Crystal, Space group, Method, Remark, E_f [eV atom⁻¹], experiment
HfTa2Se6, "C2/m, no. 12", TM, doubtful: it includes the strain energy of another functional's geometry, -0.99, -
MgAgGaSe3, "Cm, no. 8", DFT-r2SCAN, -, -0.82, -
BaSrPt, "F-43m, no. 216", DFT (LDA), doubtful: it includes the strain energy of another functional's geometry, -0.59, -
CrGe2, "Pnma, no. 62", DFT (LDA), doubtful: it includes the strain energy of another functional's geometry, -0.01, -
TaW4Ir5, "P4/mmm, no. 123", DFT-PBEsol, -, -0.36, -
CoAl, "P2_13, no. 198", PET-OMat-S (machine-learned potential), -, -0.42, "CoAl (Pm-3m): formation enthalpy -108 kJ/mol, or -0.561 eV per atom (give or take 0.03, by calorimetry, though another measurement gave -0.694 eV)"
InAuZrTe3, "Cmcm, no. 63", DFT-r2SCAN, -, -0.58, -
La6Li6BiSb7, "R3, no. 146", MACE-MPA-0 (machine-learned potential), -, -0.85, -